Simulation summary

crystal, space group, system, method, remark, result, observed
ZrNCl, R-3m, "Br substituting for Cl, 1 in 8", HSE06@PBE, -, theoretical widest DOS gap near the Fermi level E_F 2.944 eV; theoretical ε(lowest unoccupied) − ε(highest occupied) 2.944 eV, undoped ZrNCl (R-3m): band gap 3.0 eV
α-quartz SiO2, P3221, "N substituting for O, 1 in 18", HSE06@PBE, -, theoretical widest DOS gap near the Fermi level E_F 3.592 eV; theoretical ε(lowest unoccupied) − ε(highest occupied) 2.830 eV; total magnetic moment per cell 1 μB; largest local spin magnetic moment μ_spin 0.284 μB, "undoped SiO2 (quartz, P3121): band gap 9.0 eV (approximate)"
Zn2InAl3O8, #1, "N_O (site 1 of 8), 1 in 16", HSE06@PBE, -, theoretical widest DOS gap near the Fermi level E_F 1.638 eV; theoretical ε(lowest unoccupied) − ε(highest occupied) 1.278 eV; total magnetic moment per cell 1 μB; largest local spin magnetic moment μ_spin 0.219 μB, -
In4Se3S, #156, "neutral S_Se (site 3 of 3), 32-atom cell", r2SCAN+D4, -, theoretical widest DOS gap near the Fermi level E_F 0.898 eV; theoretical ε(lowest unoccupied) − ε(highest occupied) 0.898 eV, -
MgZnAl4O8, #216, -, HSE06@PBE, -, theoretical widest DOS gap near the Fermi level E_F 6.384 eV; theoretical ε(lowest unoccupied) − ε(highest occupied) 6.384 eV, -
TiSiC2, #156, -, HSEsol, -, theoretical widest DOS gap near the Fermi level E_F 1.656 eV; theoretical ε(lowest unoccupied) − ε(highest occupied) 1.656 eV, -
Be3ZnTe4, R3m, "silver dopant on a beryllium site (site 1 of 3), substituted fraction x = 1/12", PBE0, "doubtful: the k-mesh, or the interpolation on it, may be too coarse", theoretical widest DOS gap near the Fermi level E_F 2.302 eV, -
Al5PAs4, P1, "neutral Al vacancy (site 3 of 5), 30-atom cell", PBE+rVV10L, "doubtful: the moment doesn't fit the electron count, so bands are partly filled on this k-mesh", theoretical widest DOS gap near the Fermi level E_F 1.104 eV; theoretical ε(lowest unoccupied) − ε(highest occupied) 0.000 eV, -
GaAl5As6, Pmm2, "P substituting for As (site 1 of 4), 1 in 12", HSE06@PBE, -, theoretical widest DOS gap near the Fermi level E_F 2.087 eV; theoretical ε(lowest unoccupied) − ε(highest occupied) 2.087 eV, -
Mg5ZnO6, C2/m, -, r2SCAN0, -, theoretical widest DOS gap near the Fermi level E_F 6.500 eV; theoretical ε(lowest unoccupied) − ε(highest occupied) 6.500 eV, -
BiSbS3, Cm, "Pb substituting for Bi (3-fold site), 1 in 6", PBE+D3, doubtful, theoretical widest DOS gap near the Fermi level E_F 0.580 eV, -
YInScAlO6, #146, "Sn_Al, 1 in 4", DFT (PBE), -, theoretical widest DOS gap near the Fermi level E_F 2.985 eV; theoretical ε(lowest unoccupied) − ε(highest occupied) 0.000 eV, -
BN, I-4m2, under -2% of biaxial strain in the (001) plane, PBE+D3(BJ), -, theoretical widest DOS gap near the Fermi level E_F 4.283 eV; theoretical ε(lowest unoccupied) − ε(highest occupied) 4.283 eV, "unstrained BN (hexagonal (h-BN), P63/mmc): band gap 5.8 eV (reflection)"
In2Ga4P5As, P1, "Hf substituting for In (next to 1 As and 3 P), 1 in 4", DFT (PBE), -, theoretical widest DOS gap near the Fermi level E_F 0.771 eV; theoretical ε(lowest unoccupied) − ε(highest occupied) 0.000 eV, -
Cd2TiSnO6, R3, "neutral Cd vacancy (site 1 of 2), 40-atom cell", hybrid DFT (HSE06), -, theoretical widest DOS gap near the Fermi level E_F 2.715 eV; theoretical ε(lowest unoccupied) − ε(highest occupied) 0.238 eV; total magnetic moment per cell 2 μB; largest local spin magnetic moment μ_spin 0.432 μB, -
Na3AgS2, #72, "neutral S_Ag, 24-atom cell", PBE+D3(BJ), -, theoretical widest DOS gap near the Fermi level E_F 1.606 eV; theoretical ε(lowest unoccupied) − ε(highest occupied) 0.259 eV, -